LaNi2SiGe (I4mm), (110) surface, 8.2 Å film; LDA; electronic density of states near the Fermi level (within about 0.2 eV) 0.678 states/eV per atom
BiInS3, Sn_In in a sheet, site fraction 1/7; LDA (remark: doubtful: it includes the strain energy of another functional's geometry); energy of substitution 0.8 eV
LiZnSb (Cmc21), Ga substituting for Zn, 1 in 8; PBEsol; cell parameter a 4.466 angstrom; cell parameter along the b axis 7.654 angstrom; cell length c 7.052 angstrom; mean distance between the dopant and its 7 nearest neighbours 2.817 angstrom; ΔV_atom/V_atom 1.355 %
Al5P3As2 (R3m, #160); PET-OMAD-S+D3(BJ) (machine-learned potential); lowest zone-center optical phonon frequency (negative if imaginary) 50.85 cm^-1
In3P2Sb (P3m1), Te substituting for Sb, 1 in 4; r2SCAN; cell parameter a 4.344 angstrom; cell length c 10.69 angstrom; mean distance between the dopant and its 4 nearest neighbours 2.892 angstrom; ΔV_atom/V_atom 1.234 %
B20 NiSi (001) surface (P213, #198), 8.9 Å thick; PBE (remark: doubtful: it includes the strain energy of another functional's geometry); surface formation energy 0.8 J/m²
2H-CdI2, two-dimensional (2D) nanosheet, 2-layer slab; HSE06@PBE; theoretical band-gap energy 3.2 eV; vs measured: CdI2 (P-3m1): band gap 3.48 eV (an indirect gap, at 77 K, by optical absorption, on a single crystal)
hexagonal Li3Sb, Pb_Li (9-fold site), site fraction 1/18; r²SCAN+rVV10; energy of substitution 2.3 eV
WTiSi2 (Imm2, #44), neutral O_i, 32 atoms/cell; PBE; largest atomic shift in the host crystal 1.055 angstrom
InTe (Fm-3m), Se substituting for Te, 1 in 16; RPBE; electronic density of states near the Fermi level (within about 0.4 eV) 0.454 states/eV per atom
Li2RhGa (110) surface (F-43m, #216), 8.4 Å thick; PBE; work function φ 3.6 eV
Mn2NiZn (P4/mmm); PBEsol; single-crystal elastic constant C11 174.7 GPa; single-crystal elastic constant C12 138.6 GPa; single-crystal elastic constant C13 125.6 GPa; single-crystal elastic constant C33 134.9 GPa; single-crystal elastic constant C44 115.0 GPa; Poisson's ratio (Voigt–Reuss–Hill average) 0.327
In3Ga3S2Se4 (Cm), sheet, 1 layer; PBEsol+D3(BJ) (remark: doubtful: it includes the strain energy of another functional's geometry); enthalpy of formation -0.4 eV per atom
Hf2TeSO10 (Pmc21); PBE (remark: doubtful); hole conductivity effective mass (directional harmonic mean) 1.969 m0
CsCl-type TiOs (110) surface, 8.7 Å thick; PBE; electronic density of states near the Fermi level (within about 0.2 eV) 0.693 states/eV per atom
ScIn3Si4O14 (C2, #5); SevenNet-l3i5 (machine-learned potential); bulk modulus B_0 152 GPa
Ge3Si (11-20) surface (P3m1, #156), 12.0 Å thick hydrogen-passivated film; PBE; distance between the slab's top and bottom atomic planes, not counting H 10.03 angstrom; shortest distance between non-H atoms 2.414 angstrom
SnGeO4 (P21/c), (001) surface, 9.9 Å film; PBE; surface formation energy 1.2 J/m²
MgNiCr2O8 (C2/m); PBE+U; hole conductivity effective mass (directional harmonic mean) 1.606 m0; maximum local spin moment 1.671 μ_B
Al3P2As (11-20) surface (P3m1, #156), 5.9 Å thick; RPBE+D3; CBM depth below vacuum 5.0 eV
PtNiAl4 (I422, #97); PBE; electronic density of states near the Fermi level (within about 0.4 eV) 0.408 states/eV per atom
hexagonal GaTe (P63/mmc, #194), two-dimensional (2D) nanosheet, 1L nanosheet; PBE+D3(BJ); CBM depth below vacuum 3.8 eV
NaLiCO3 (C2/m, #12); r2SCAN (remark: doubtful: it includes the strain energy of another functional's geometry); energy relative to the composition-weighted average of Na2CO3 and Li2CO3 in their C2/m forms 57.66 meV per atom
B2 HfRu (Pm-3m, #221); PBE; volume 17 Å3/atom; vs measured: volume 16.77 Å³/atom (diffraction)